According to r2SCAN, CuHg2AlTe4 (Pmn21) has a volume of 31.2 Å3/atom.
According to r2SCAN, SrCo2Ga3 (Cmcm) has a volume of 17.2 Å3/atom.
At the r2SCAN level, Ba4Cu3Mn2O4S4 (Ibam) shows a volume of 17.9 Å3/atom.
According to HSEsol, Cs2SnP2 (Ibam) has a volume of 36.1 Å3/atom.
According to r2SCAN+U, α-nickel diphosphate has a volume of 10.8 Å3/atom.
At the r2SCAN level, MgFe4 (I4/m) shows a volume of 13.1 Å3/atom.
According to r2SCAN+rVV10, Hg2SnGeAs4 (I-4) has a volume of 26.5 Å3/atom.
As measured, NiGe (Pnma) has a volume of 13.40 Å³/atom (diffraction). According to r2SCAN, nickel monogermanide (NiGe) (P213) has a volume of 12.8 Å3/atom.
At the r2SCAN level, Tb2MgTiO6 (P21/c) shows a volume of 11.3 Å3/atom.
At the r2SCAN level, CuGePSe (R3m) shows a volume of 20.3 Å3/atom.
According to r2SCAN, Sc3InN2 (P63/mmc) has a volume of 15.2 Å3/atom.
At the r2SCANh level, RbBa2Ta3O10 (P4/mmm) shows a volume of 15.3 Å3/atom.
According to r2SCAN+rVV10, YZnSn (P63/mmc) has a volume of 22.4 Å3/atom.
According to r2SCAN, Mn2CoAl2B2 (Cmmm) has a volume of 10.1 Å3/atom.
When PdSbTe (P213) is measured, the volume is 23.27 Å³/atom (diffraction). At the PBEsol level, ullmannite-type PdSbTe shows a volume of 23.2 Å3/atom.
Experiment gives La2CCl (R-3m) a volume of 23.54 Å³/atom (diffraction). At the r2SCAN level, La2CCl (R-3m) shows a volume of 23.7 Å3/atom.
At the r2SCAN+rVV10 level, Ir2SnSb (P-6m2) shows a volume of 19.2 Å3/atom.
Experiment gives PdSe2 (Pbca) a volume of 21.20 Å³/atom (diffraction). At the HSE06 level, PdSe2 (C2/c) shows a volume of 21.2 Å3/atom.
Experiment gives La5Si3 (I4/mcm) a volume of 28.05 Å³/atom (diffraction). At the r2SCAN level, La5Si3 (I4/mcm) shows a volume of 28.3 Å3/atom.
At the HSE06 level, Ga2AlTe3 (C2/m) shows a volume of 33.9 Å3/atom.
As measured, Al2Ge2O7 (C2/c) has a volume of 11.39 Å³/atom (diffraction). According to r2SCAN, Al2Ge2O7 (C2/c) has a volume of 11.5 Å3/atom.
According to r2SCAN, W3Ni2N (P4132) has a volume of 12.1 Å3/atom.
At the r2SCAN+rVV10 level, Cu2BeSiTe4 (I-42m) shows a volume of 24.8 Å3/atom.
According to r2SCAN+U, Ho3WO7 (C2221) has a volume of 12.9 Å3/atom.